Q: What does DFT-HSE06 give for PbAl2O4 (space group Ama2)?
A: The calculated least direct gap is 5.32 eV, the density is 5.38 g/cm³ and the energy above competing phases is -5 meV/atom.
In experiments on PbAl2O4 (P21), the density is 5640 kg/m³.

Task: estimate the r²SCAN+rVV10 result for Ta3SeI7 (space group P63mc, No. 186).
Answer: net moment 0.00 μB/atom

Task: estimate the r²SCAN+rVV10 result for LiZnGaSe3 (space group Cm, No. 8).
Answer: energy of formation -0.95 eV/atom

Q: What does RPA on RPBE's orbitals, for r²SCAN's lowest face give for TiZnAl2 (space group P4/mmm)?
A: The surface energy by the RPA is 1.66 J/m².

Q: What does DFT-r2SCAN give for Cu2Zn (space group P-3m1, No. 164)?
A: The shear modulus is 46 GPa and the Young's modulus is 124 GPa.
Measurements on Cu2Zn (phase not stated) find a Young's modulus of 99.665 GPa (transverse vibrations).

Task: estimate the DFT-r2SCAN result for CsGdSiS4 (space group P212121, No. 19).
Answer: bulk modulus 24 GPa

Q: What does DFT-r2SCAN give for CuHg2InS4 (space group Pmn21, No. 31)?
A: The energy of formation is -0.43 eV/atom.

Task: estimate the HSEsol result for Tl24Hg7CdBr40 (space group I-4m2, No. 119).
Answer: volume 31.7 Å³/atom

Q: What does DFT-r2SCAN give for SrMgPd (space group Pnma, No. 62)?
A: The shear modulus is 21 GPa and the Young's modulus is 54 GPa.

Q: What does DFT-HSE06 give for Cd2Sn2As3P (space group C2, No. 5)?
A: The complexity factor of the holes in HSE06 is 0.9, the hole mass in HSE06, in the lightest direction is 0.23 mₑ, the hole mass in HSE06, in the heaviest direction is 0.48 mₑ, the least vertical distance from the holes' band to the next, near its edge, in HSE06 is 0.08 eV, the assured complexity factor of the holes in HSE06 is 0.9 and the assured density-of-states mass of the holes in HSE06 is 0.32 mₑ.

Task: estimate the r²SCAN+rVV10 result for Li2SrGeTe4 (space group I-42m).
Answer: bulk modulus 30 GPa

Task: estimate the DFT-r2SCAN result for Be15CrO16 (021) (space group Cm, No. 8).
Answer: surface energy 1.23 J/m2

Q: What does DFT-r2SCAN give for Ba3O2Br (space group P21/m)?
A: The volume is 34.0 Å³/atom.

Q: What does DFT-r2SCAN give for SrZn2As2 (space group P-3m1)?
A: The bulk modulus is 62 GPa.

Q: What does DFT-r2SCAN give for PrGa2Al2 (103) (space group I4/mmm, No. 139)?
A: The surface energy is 0.78 J/m2.

Task: estimate the DFT-r2SCAN result for BaPd6Ga4 (11-20) (space group P-6m2, No. 187).
Answer: work function 3.90 eV

Q: What does r²SCAN+rVV10 give for 3R-NbSe2?
A: The volume is 22.5 Å³/atom.
When NbSe2 (R3m) is measured, the volume is 21.62 Å³/atom (diffraction).

Q: What does HSE06 with spin-orbit coupling where it matters, at 300 K give for 4H-SiC (space group P63mc, No. 186)?
A: The density-of-states mass of the electrons in HSE06 is 0.76 mₑ.

Q: What does DFT-HSE06 give for Ba3Ti2O7 (space group I4/mmm)?
A: The volume is 14.1 Å³/atom.

Task: estimate the r²SCAN+D4 result for TaWTe4 (space group Pmn21, No. 31).
Answer: energy of formation -0.27 eV/atom

Q: What does DFT-r2SCAN give for Hg8Zn7TiO16 (11-20) (space group C2/m, No. 12)?
A: The ionization energy is 4.55 eV.

Q: What does DFT-r2SCAN give for a neutral Zn vacancy in Ca3Pd2Zn3 (space group Cmcm) (Zn-rich)?
A: The defect formation energy is 0.91 eV.

Task: estimate the DFT-r2SCAN result for bct In (non-spin-polarized).
Answer: energy of formation 0.00 eV/atom

Task: estimate the the study of a defect (r²SCAN, against HSE06's band edges) result for the Ni(In) defect in Cu2InAlSeS3 (space group P1, No. 1).
Answer: defect's formation energy in mid-gap, under the growth that favours it 0.31 eV and defect's formation energy in mid-gap on its cheapest site, under the growth that favours it 0.31 eV